Sb3InSe2Te4, 2D sheet, uniaxially strained in-plane by +1.5%, normal to a shortest lattice vector, remaining dimensions unchanged | HSE06@PBE | theoretical VBM–CBM gap: 0.89 eV
orthorhombic antimony trioxide (Sb2O3) (Pccn), +4.5% biaxial strain parallel to (001) | HSE06@PBE | theoretical VBM–CBM gap: 3.23 eV; vs expt.: Sb2O3 (Pccn): optical gap 3.32 eV (taking the transition as direct, at an unstated temperature, by diffuse reflectance, on a powder)
trigonal BeCdNCl (P3m1), pressure: 20 GPa | LDA | theoretical VBM–CBM gap: 0.57 eV
rutile FeF2 (P42/mnm) | revPBE | theoretical VBM–CBM gap: 0.49 eV
Ge2SnSe2Te (Imm2), +1.5% shear strain between [001] and [100] | mBJ | theoretical VBM–CBM gap: 0.22 eV
Cs2Pb2Cl3I3 (Pmm2) | HSE06@PBE | theoretical VBM–CBM gap: 2.42 eV
WMo3O12 (Pm), +1% uniaxial strain along [100] | r2SCAN | theoretical VBM–CBM gap: 1.90 eV
tetragonal ordered Zr0.75Ti0.25O2 (P-4m2), pressure: 2.5 GPa | LDA | theoretical VBM–CBM gap: 2.28 eV
CrFe2B3 (Amm2) | SCAN | theoretical VBM–CBM gap: 0.00 eV
MnFePtCo5 (Pmmm), -2% uniaxial strain along [010] | PBE | theoretical VBM–CBM gap: 0.00 eV
orthorhombic PdAuSn8 (C222), -0.8% axial strain in the [010] direction | vdW-DF-C09 | theoretical VBM–CBM gap: 0.00 eV
β-bismuth monoiodide, C2/m (form 1) before relaxation | r²SCAN+D3(BJ) | theoretical VBM–CBM gap: 0.82 eV; vs expt.: band gap 0.09 eV (ARPES)
hexagonal manganese telluride (MnTe) (P63/mmc), pressure: 3 GPa | r2SCAN | theoretical VBM–CBM gap: 0.00 eV; vs expt.: MnTe (NiAs type, P63/mmc) at ambient pressure: band gap 1.3 eV
NaMnO2 (P-1) | PBEsol | theoretical VBM–CBM gap: 1.30 eV
Ge2SnTiO6 (Amm2) | HSEsol | theoretical VBM–CBM gap: 2.46 eV
cubic ordered Sr0.25Ca0.75F2 (Pm-3m), +2% axial strain in the [111] direction | PBEsol+D3(BJ) | theoretical VBM–CBM gap: 6.97 eV
Pb2P2O7 (P21/c) | HSE06@PBE | theoretical VBM–CBM gap: 5.05 eV
trigonal In2NP (P3m1), +1.6% biaxial strain parallel to (10-10) | revTPSS | theoretical VBM–CBM gap: 0.00 eV
monoclinic Sc2In2BN5 (Cm) | HSEsol | theoretical VBM–CBM gap: 1.82 eV
rhombohedral NaCrSe2 (R-3m) | PW91 | theoretical VBM–CBM gap: 0.69 eV
lithium niobite (LiNbO2) | HSE06@PBE | theoretical VBM–CBM gap: 2.43 eV
tetragonal NaBaInP2 (P-4m2) | PBEsol | theoretical VBM–CBM gap: 0.00 eV
tetragonal Ba2TaSnO6 (P4/mmm), +4.5% biaxial strain parallel to (001) | PBE | theoretical VBM–CBM gap: 0.00 eV
tetragonal copper(II) selenide (CuSe) (P4/nmm), -0.8% axial strain in the [110] direction | PBE+D3(BJ) | theoretical VBM–CBM gap: 0.00 eV
rhombohedral ordered Sn0.75Si0.25O2 (R-3) | LDA | theoretical VBM–CBM gap: 1.33 eV
1T-hafnium disulfide (P-3m1), +1% biaxial (0001) strain at constant perpendicular cell length | GW (G0W0 from PBE) | theoretical VBM–CBM gap: 1.88 eV; vs expt.: unstrained HfS2 (P-3m1): band gap 1.9 eV
zinc-blende GaN (F-43m) | HSE06 | theoretical VBM–CBM gap: 2.58 eV; vs expt.: band gap 3.23 eV (zincblende, 298 K)
WS3 (P4/nmm) | PBEsol (remark: doubtful: so small a gap may close between the k-points) | theoretical VBM–CBM gap: 0.02 eV
ZrSn2S6, 2D sheet | r²SCAN+rVV10 | theoretical VBM–CBM gap: 1.32 eV
cubic K2PbCuCl6 (Fm-3m) | revPBE | theoretical VBM–CBM gap: 0.00 eV
Zn2SSe (Pmn21), +0.8% biaxial strain in the (010) plane | vdW-DF-cx | theoretical VBM–CBM gap: 1.61 eV
B2NP (P-4m2) | HSE06 | theoretical VBM–CBM gap: 1.29 eV